First-principles data

Task: estimate the r2SCAN meta-GGA result for CuTmGe [P63mc] (remark: doubtful).
Answer: total magnetic moment per atom 0.55 μB per atom

Q: What does vdW-DF3-opt1 give for InAg4Sc5 [P4/mmm] (+2.25% equibiaxial strain in (001))?
A: The calculated bandgap is 0.00 eV.

Task: estimate the DFT (PBEsol) result for SnCdAg2STe3 [Cc].
Answer: arithmetic mean of the Voigt and Reuss shear moduli 13.65 GPa, aggregate Young's modulus Y (VRH) 37.21 GPa, ω_max(Γ) of the simulation cell 286.1 cm⁻¹, energy per atom referenced to the Cm-ordered phase with 67% unlike pairs 0.715 meV/atom, Poisson's ratio (Hill) 0.363 and speed of sound (longitudinal, polycrystalline) 3.276 km s⁻¹

Q: What does SCAN+rVV10 give for AgSc5S8 [F-43m] (-1% equibiaxial strain in (111))?
A: The calculated minimum direct energy gap is 1.689 eV.

Q: What does r2SCAN meta-GGA give for Ca4Zn2As2BiSb [Cm]?
A: The me* is 0.15 mₑ.

Task: estimate the PET-OMat-S (machine-learned potential) result for GaIn3As2Sb2 [Pmm2] (remark: without LO-TO splitting).
Answer: maximum zone-center phonon frequency (no LO-TO splitting) 210 cm⁻¹

Q: What does r2SCAN meta-GGA give for antiferroelectric ZrPbO3 (+2% equibiaxial strain in (001))?
A: The volume per atom is 14.8 Å³ per atom.
Measurements on unstrained ZrPbO3 (Pbam) find a volume of 14.27 Å³/atom (100 K, diffraction).

Task: estimate the PET-OMAD-S+D3(BJ) (machine-learned potential) result for LiAg2SbSe4 [I-42m].
Answer: arithmetic mean of the Voigt and Reuss shear moduli 11.16 GPa, aggregate Young's modulus Y (VRH) 30.71 GPa, stiffness matrix element C11 46.01 GPa, stiffness matrix element C12 36.77 GPa, stiffness matrix element C13 37.83 GPa and stiffness matrix element C33 57.81 GPa

Task: estimate the DFT (PBEsol) result for Ga2Co4Y2La [C2/m] (+2.25% uniaxial deformation along [001], cell otherwise fixed).
Answer: density of states N(E) averaged over approximately EF ± 0.2 eV 0.926 states/eV per atom, degree of spin polarisation around EF -9.47 %, maximum local spin moment 0.497 μB, strain energy 3.738 meV/atom and stress along the uniaxial loading direction (positive for tension) 3.173 GPa

Task: estimate the SCAN result for ZrU2 [P6/mmm] (remark: doubtful: it includes the strain energy of another functional's geometry).
Answer: ΔHf 0.15 eV per atom

Task: estimate the DFT (PBEsol) result for PtCoMnTi [Pmmm].
Answer: density of states N(E) averaged over approximately EF ± 0.2 eV 0.957 states/eV per atom, average electron speed at the Fermi level 2.888 10⁵ m/s, degree of spin polarisation around EF -30.32 %, maximum local spin moment 2.847 μB, orbital moment of the most magnetic element 0.051 μB and arithmetic mean of the Voigt and Reuss shear moduli 58.02 GPa

Q: What does DFT (PBEsol) give for Al5Ni6Si [Cmmm]?
A: The incompressibility is 178 GPa.

Q: What does r2SCAN0 give for RuNbLiSi [F-43m]?
A: The calculated bandgap is 1.65 eV.

Q: What does DFT (PBEsol) give for NaK2NF6 [Fm-3m] (remark: doubtful)?
A: The hole effective mass mh* harmonically averaged over directions is 6.433 mₑ.

Q: What does DFT (PBEsol) give for Ni2Co2RuSi10 [R3m] (-1.2% equibiaxial strain in (0001))?
A: The volume per atom is 12.9 Å³ per atom.

Q: What does DFT (PBEsol) give for Fr3CuAg2Bi2 [C2/m]?
A: The me* is 0.17 mₑ.